Computed values

## Fe5 O8 in C2/m, no. 12
DFT (PBEsol) results
mean atomic volume: 9 A^3/atom

## Ca5 Ir3 O6 S6 in P6̄2m, no. 189
SevenNet-l3i5 (machine-learned potential) results
ΔEf: -1.2 eV/atom

## Mn2IrCo2PtGa2 in P-4m2, neutral Ga-on-Mn antisite, 32-atom cell, from the pure elements
r2SCAN+rVV10 results
E_form: 0.4 eV

## Ti5Nb in Amm2, (010) surface, 9.8 Å film
r2SCAN+D3(BJ)-ATM results
electronic density of states near the Fermi level (within about 0.2 eV): 1.266 states/eV per atom

## Ge1 Pt1 Ru3 Si3 in P4mm, no. 99
DFT (PBEsol) results
bulk modulus B: 247 GPa

## Pd1 Se6 W1 Zr1 in Cm, no. 8, 2D sheet, 1L nanosheet
r2SCAN+D3(BJ) results
ΔEf: -0.6 eV/atom

## tetradymite-type Sb2SeTe2 in R-3m, Be substituting for Sb, 1 in 14
r2SCAN+D3(BJ) results
remark: doubtful
energy of substitution: 0.4 eV

## kesterite Cu₂ZnGeS₄, Mn substituting for Zn, 1/5 substitution
hybrid DFT (HSE06) results
computed max. energy gap near EF: 1.975 eV
computed highest occupied to lowest unoccupied eigenvalue gap: 1.975 eV
net spin magnetization integrated over the cell: 5 Bohr magnetons
highest spin magnetic moment among all atomic sites: 4.419 Bohr magnetons
experiment: undoped Cu2ZnGeS4 (I-4): band gap 2.25 eV (single crystal, spectroscopic ellipsometry at room temperature)

## Ba4 Cu4 S1 Se4 Te1 in P1̄, no. 2
DFT (PBEsol) results
remark: doubtful: it relaxed to a cell whose proportions differ from the given one's by over 8%
computed band-gap energy: 0.8 eV

## In1 Pd5 in R32, no. 155, neutral Pd vacancy (next to 3 In and 9 Pd), supercell size: 24 atoms
DFT (r2SCAN) results
electronic density of states near the Fermi level (within about 0.4 eV): 0.842 states/eV per atom

## Hf1 Mo1 N2 in P6̄m2, no. 187
DFT (r2SCAN) results
electronic density of states near the Fermi level (within about 0.4 eV): 0.409 states/eV per atom

## Al in Immm, no. 71, Ir on a lattice site, 1/48 substitution
DFT (r2SCAN) results
remark: doubtful
energy of substitution: -2.2 eV